Within HSE06@PBE, ZnCdS₂ in P3m1 is found to have a calculated Eg^dir of 2.322 eV.
Fe₂BiLaO₆ in R3 was studied in revTPSS, where its calculated Eg^dir equals 1.143 eV. As measured, Fe2BiLaO6 (orthorhombic perovskite, Pnma) has a band gap of 2.17 eV (ceramic, UV-Vis-NIR diffuse reflectance).
Within HSE06@PBE, gamma-K₂CO₃ is found to have a calculated Eg^dir of 5.837 eV.
MoWSe₄ in P3̄m1 (at 3 GPa) was studied in HSE06@PBE, where its calculated Eg^dir equals 1.990 eV. When MoWSe4 (alloy, P63/mmc) at ambient pressure is measured, the smallest direct gap is 1.6 eV (80 K, reflectance).
NbCl2Br2 in Cm was studied in PBE0@PBE, where its calculated Eg^dir equals 2.523 eV.
TiZr₃S₈ in Amm2 (at 1.5 GPa) was studied in HSE06, where its calculated Eg^dir equals 1.353 eV.
ZrSrO₃ in Imma was studied in PBEsol, where its calculated Eg^dir equals 3.654 eV.
In₂Na₂S₃ in C2/m ((010)-plane biaxial strain: +1.6%) was studied in PBE, where its calculated Eg^dir equals 1.361 eV.